Computed values

| formula | symmetry | case | theory | remark | result | lab value |
|---|---|---|---|---|---|---|
| HfMn$_2$Ni$_9$ | I4/mmm, #139 | I4/mmm order with 67% unlike pairs | GGA-PBEsol | - | electronic density of states near the Fermi level (within about 0.4 eV) 0.959 states/eV per atom; spin polarization P close to the Fermi level 14.52 %; Voigt–Reuss–Hill shear modulus 98.53 GPa; E$_{VRH}$ 254.5 GPa; largest normal-mode wavenumber at the simulation cell's Brillouin-zone center 303.8 cm^-1; maximum site-projected spin moment 3.163 Bohr magnetons | - |
| C$_{18}$H$_{12}$N$_4$ | P-1, #2 | at 0.5 GPa | HSE06+D3 | - | electron band mass 1.43 mₑ | - |
| Nb$_3$C$_2$ | P4/mbm, #127 | - | HSE | - | C33 485.4 GPa; C44 149.0 GPa; Poisson's ratio (Hill) 0.266; speed of sound (longitudinal, polycrystalline) 7.694 km/s; transverse wave speed c$_T$ in a polycrystalline solid 4.348 km/s; Debye temperature from elastic constants 630.5 K | - |
| Ca$_2$TiSnPN$_3$ | Pm, #6 | +2.4% biaxial strain in the (001) plane | SOGGA | doubtful: the gap is so narrow that the bands may be crossed or inverted | calculated direct band gap 0.103 eV | - |
| YAuAg | I4mm | - | PBEsol+U | - | electronic density of states near the Fermi level (within about 0.2 eV) 0.373 states/eV per atom; ⟨v$_F$⟩ 6.197 10⁵ m/s | - |
| CsCl-type CdLa | Pm-3m | - | PET-MAD-S 1.6 (machine-learned potential) | - | speed of sound (longitudinal, polycrystalline) 2.975 km/s; transverse wave speed c$_T$ in a polycrystalline solid 1.229 km/s; Debye temperature from elastic constants 133.1 K | - |
| La$_2$Lu$_2$SiGeO | Cmcm, #63 | - | r²SCAN | - | mean atomic volume 23 Å3/atom | - |
| PbMoF$_6$ | P312, #149 | -1.5% uniaxial strain along [0001] | DFT-LDA | - | magnetization M 0.2 Bohr magnetons per atom | - |
| Ni$_5$Al$_7$ | Amm2, #38 | - | r²SCAN | - | mean atomic volume 13 Å3/atom | - |
| C$_5$FeO$_5$ | C2/c, #15 | +2% biaxial strain in the (001) plane | rVV10 | - | mean atomic volume 15 Å3/atom | unstrained C5FeO5 (C2/c): volume 16.01 Å³/atom (diffraction) |
| Pb2SnO4 | Pnma | - | r²SCAN | - | mean atomic volume 18 Å3/atom | - |
| Ag$_5$Ga$_4$ | I4/mmm, #139 | - | GGA-PBEsol | - | E$_f$ 0.0 eV atom⁻¹ | - |